tetragonal SnScSe2I [I-4m2], tin-site aluminum, substitution level 1/5 by GGA-PBE (remark: doubtful) -> net spin moment of the cell 0.500 μB, largest spin moment on one atom 0.028 μB
indium monoantimonide (InSb), (110)-oriented surface, 4.7 Å thick film by PBE+D3(BJ) -> electron affinity 3.77 eV [experiment: electron affinity = 4.59 eV (single crystal, (110) face, photoelectric threshold minus gap)]
zinc-blende gallium mononitride(110), 8.1 Å thick film by WC -> electron affinity 4.11 eV [experiment: GaN (wurtzite, P63mc): electron affinity = 4.1 eV (298 K)]
rock-salt zirconium(III) nitride [Fm-3m] by GGA-PBEsol -> density of states within about 0.4 eV of the Fermi level 0.326 states/eV per atom, shear modulus (Hill average) 159.3 GPa, Young's modulus (Hill average) 399.5 GPa, elastic constant C11 580.0 GPa, elastic constant C12 115.8 GPa, elastic constant C44 123.3 GPa [experiment: shear modulus = 160 GPa, Young's modulus = 510 GPa (fcc), C11 = 471 GPa (rock salt), C12 = 88 GPa (rock salt), C44 = 138 GPa (295 K, neutron scattering)]
cubic ordered In0.25Ga0.75N [P-43m], indium-site zinc, substitution level 1/4 by GGA-PBEsol (remark: doubtful: it includes the strain energy of another functional's geometry) -> substitution energy 0.70 eV
IrCu6Al [P4/mmm], Au substituting for Ir, 1 in 4 by LAK -> density of states within about 0.4 eV of the Fermi level 0.350 states/eV per atom
D03 triiron silicide, silicon-site germanium, substitution level 1/8 by PET-OMat-S (machine-learned potential) -> substitution energy 0.90 eV
orthorhombic ordered In0.5Ga0.5N(010) [Pmc21], 11.7 Å thick film by GGA-PBEsol -> calculated band gap 0.53 eV [experiment: In0.5Ga0.5N (alloy, wurtzite, P63mc): band gap = 1.75 eV (film, 295 K, optical absorption)]
SnGeH, freestanding sheet by r2SCAN+rVV10 -> electron affinity 4.70 eV
dhcp aluminium(0001), 11.8 Å thick film by PBEsol+D3(BJ) -> density of states within about 0.2 eV of the Fermi level 0.476 states/eV per atom
Ag2BiO3 [Pc] by GGA-PBEsol -> formation energy -0.57 eV/atom
orthorhombic NbTiGe4(010) [Amm2], 9.3 Å thick film by GGA-PBE -> work function 4.36 eV
Bi2Se2Te, sheet by PBE+D3 -> ionization potential 5.93 eV
cubic InLuLi2 [Fm-3m], neutral lutetium-site vacancy, supercell of 32 atoms by GGA-PBE -> density of states within about 0.4 eV of the Fermi level 0.337 states/eV per atom
γ-copper monochloride(110), 5.6 Å thick film by GGA-PBEsol -> electron affinity 3.92 eV
purple plague (AuAl2) [Fm-3m], (111) surface, 6.9 Å film by DFT-LDA -> surface energy 1.25 J/m2
rhombohedral Ni2Fe3(10-11) [R-3m], 9.9 Å thick film by GGA-PBEsol -> mean distance to the nearest neighbour 2.363 Å, distance between the film's outermost nuclei 8.903 Å, shortest distance between two atoms 2.275 Å
Co2Ir2C [P4/mmm] by optB88-vdW -> density of states within about 0.4 eV of the Fermi level 1.407 states/eV per atom, spin polarisation near the Fermi level -24.78 %, largest spin moment on one atom 1.372 μB
NbWTe4 [Cm], P substituting for Te (site 2 of 4), 1 in 24 by PBE+D3(BJ) -> lattice constant a 13.48 Å, lattice constant b 3.573 Å, lattice constant c 6.176 Å, mean distance from the doped site to its 3 nearest neighbours 2.433 Å, change in volume per atom -0.928 %
trigonal ordered Hf0.25Zr0.75Mn2 [P3m1] by SevenNet-0 (machine-learned potential) -> bulk modulus 165 GPa
NbInN2 [P4/mmm] by GGA-PBEsol -> density of states within about 0.4 eV of the Fermi level 0.448 states/eV per atom
Na2TaNbO6 [C2], Hg substituting for Na (site 2 of 2), 16.7% Hg by GGA-PBE -> net spin moment of the cell 1 μB, largest spin moment on one atom 0.330 μB
tetragonal CdK2SiSe4(100) [I-4], 3.8 Å thick film by GGA-PBE -> electron affinity 3.56 eV
orthorhombic Pt4Ru(001) [Immm], 20.7 Å thick film by GGA-PBEsol -> mean distance to the nearest neighbour 2.680 Å, distance between the film's outermost nuclei 19.02 Å, shortest distance between two atoms 2.629 Å
rhombohedral TaAsCl [R3m] by PET-MAD-S 1.6 (machine-learned potential) (remark: doubtful: it includes the strain energy of another functional's geometry) -> formation energy -0.63 eV/atom
tetragonal ordered Hf0.5Zr0.5NbO4 [P422], neutral hafnium on the niobium site, supercell of 24 atoms by GGA-PBE -> mean outward shift of the defect site's first shell of neighbours 0.033 Å, largest shift of a host atom 0.075 Å
NiAs-type CuSn(10-10) [P63/mmc], 10.7 Å thick film by r2SCAN meta-GGA (remark: doubtful) -> density of states within about 0.2 eV of the Fermi level 0.426 states/eV per atom
orthorhombic Ni3CoSi8 [Cmmm], neutral silicon-site vacancy (next to 2 Co, 2 Ni and 6 Si), 24-atom supercell, referenced to the pure elements by r2SCAN meta-GGA -> formation energy 1.73 eV
titanium(III) nitride (TiN), (110)-oriented surface, 4.5 Å thick film by GGA-PBE -> work function 3.26 eV [experiment: TiN (Fm-3m): work function = 3.74 eV (approximate value)]
zinc-blende InP [F-43m] by GW (G0W0 from PBE) -> calculated band gap 1.02 eV [experiment: band gap = 1.35 eV (cubic (-43m))]
Ga3AsSb2 [Imm2], (100) surface, 4.3 Å film by GGA-PBE -> surface energy 0.37 J/m2
orthorhombic AlInCdO4 [Imma], oxygen-site nitrogen (next to 1 Al, 1 Cd and 2 In), substitution level 1/16 by r2SCAN meta-GGA (remark: doubtful) -> largest spin moment on one atom 0.479 μB